Within DFT-r2SCAN, LaPd2VO6 (P42/mcm) is found to have a volume of 13 Å³ per atom.
Within DFT-r2SCAN, BeCo2O4 (Fd-3m) is found to have a volume of 8 Å³ per atom.
Within r²SCAN+rVV10, germanium(II) telluride (GeTe) (R-3m) is found to have a volume of 28 Å³ per atom. Measurements on GeTe (Fm-3m) find a volume of 27.27 Å³/atom (diffraction).
Within r²SCAN+rVV10, RhMo2Te4 (P1) is found to have a volume of 25 Å³ per atom.
Within DFT-r2SCAN, BaLaSbO5 (Pna21) is found to have a volume of 15 Å³ per atom.
Within DFT-r2SCAN, Mn22PdB6 (Fm-3m) is found to have a volume of 11 Å³ per atom.
Cs7TlMg4CoMn3(CN)24 (R3m) was studied in DFT-r2SCAN, where its volume equals 18 Å³ per atom.
ordered NiTe0.5S0.5 (P4/nmm) was studied in r²SCAN+rVV10, where its volume equals 18 Å³ per atom.
Within DFT-r2SCAN, Y2Ti2Si3 (C2/c) is found to have a volume of 19 Å³ per atom.
Within r²SCAN+rVV10, AuSnF3 (P21/m) is found to have a volume of 16 Å³ per atom.
Within r²SCAN+rVV10, Y2PtSe4 (P21/c) is found to have a volume of 24 Å³ per atom.
SrHfN2 (P4/nmm) was studied in DFT-r2SCAN, where its volume equals 17 Å³ per atom.
FeVS4 (I-4) was studied in DFT-r2SCAN, where its volume equals 23 Å³ per atom.
Within r²SCAN+rVV10, CaLaHfB3N6 (P-1) is found to have a volume of 11 Å³ per atom.
Ti2Ni4P3 (P21/m) was studied in r²SCAN+rVV10, where its volume equals 12 Å³ per atom.
Within DFT-r2SCAN, NaFe4Sb12 skutterudite is found to have a volume of 23 Å³ per atom.
SrCu3SbO5 (P-1) was studied in DFT-r2SCAN, where its volume equals 14 Å³ per atom.
Na2Cd2OTe2 (P63/mmc) was studied in DFT-r2SCAN, where its volume equals 26 Å³ per atom.
Fe3GaO6 (R-3) was studied in r²SCAN+U, where its volume equals 10 Å³ per atom.
Within rev-vdW-DF2, Ge2Te3 (R-3m) is found to have a volume of 27 Å³ per atom.
CrAlSi2 (Cmcm) was studied in DFT-r2SCAN, where its volume equals 14 Å³ per atom.
Within DFT-r2SCAN, wurtzite silver monobromide (P63mc) is found to have a volume of 30 Å³ per atom. When AgBr (Fm-3m) is measured, the volume is 24.04 Å³/atom (diffraction).
Within r²SCAN+rVV10, CuHfSnO5 (Cmc21) is found to have a volume of 13 Å³ per atom.
Zn2TcO4 (C2221) was studied in DFT-r2SCAN, where its volume equals 11 Å³ per atom.